First-principles data

Task: estimate the r2SCAN result for the (010) face of indium aluminum phosphide (InAl3P4) (Cm) (film 7.9 angstroms in thickness).
Answer: surface formation energy 0.83 J/m²

Q: What does HSE06 give for the (100) surface of CaNiSiGe2 (I4mm) (6.3 Å film) (remark: doubtful: it includes the strain energy of another functional's geometry)?
A: The surface formation energy is 0.92 J/m².

Q: What does HSE06 give for magnesium nickel arsenide (MgNi5As2) (C2/m)?
A: The V/N is 13.1 Å³ per atom.

In the lab, Cd0.6Mg0.4Te (alloy, F-43m) shows a band gap of 2.35 eV (film, 5 K).
Task: estimate the r2SCAN50 result for Cd-site Sb (site 1 of 3) in magnesium cadmium telluride (Mg2Cd3Te5) (Cm) (sublattice concentration 1/9).
Answer: computed width of the largest electronic gap close to EF 3.671 eV, computed ε(lowest unoccupied) − ε(highest occupied) 3.671 eV, total magnetization of the cell 1 Bohr magnetons and maximum spin magnetic moment on a single atom 0.541 Bohr magnetons

Q: What does OFR2 give for Pt-site Ag (next to 12 Pt) in MgPt7 intermetallic (Fm-3m) (sublattice concentration 1/28)?
A: The mean density of states in a window of roughly ±0.4 eV centred on EF is 1.005 states/eV per atom.

Task: estimate the r2SCAN result for a neutral interstitial C atom in Zr3Ir2RhAl3 intermetallic (P31m) (27-atom host supercell).
Answer: mean density of states in a window of roughly ±0.4 eV centred on EF 0.510 states/eV per atom

Task: estimate the PBEsol+SOC result for the (001) face of hafnium chromium nitride (Hf2CrN3) (Immm) (film 9.2 angstroms in thickness).
Answer: mean density of states in a window of roughly ±0.2 eV centred on EF 0.351 states/eV per atom, maximum spin magnetic moment on a single atom 2.535 Bohr magnetons and max. abs. orbital moment on a single atom 0.014 Bohr magnetons

Q: What does PBEsol give for strontium magnesium copper arsenide (Sr3Mg2Cu2As4) (P-3m1)?
A: The GH is 41.78 GPa, the modulus of elasticity (Hill average) is 101.1 GPa, the elastic tensor component C11 is 127.1 GPa and the elastic tensor component C12 is 36.43 GPa.

Task: estimate the HSE12s result for the (110) face of FePd2Au intermetallic (P4/mmm) (film 5.9 angstroms in thickness).
Answer: computed energy gap 0.00 eV

Task: estimate the r2SCAN result for a neutral Li vacancy (next to 4 Ga and 4 Li) in Li2RhGa intermetallic (F-43m) (32-atom host supercell).
Answer: mean density of states in a window of roughly ±0.4 eV centred on EF 0.317 states/eV per atom

Task: estimate the HSE06 result for the (010) surface of Sc3NO3 (P21/m) (6.3 Å film).
Answer: electron affinity 1.87 eV

Q: What does MS-PBEl give for YTiCu3Pd3 intermetallic (Pm)?
A: The computed energy gap is 0.00 eV.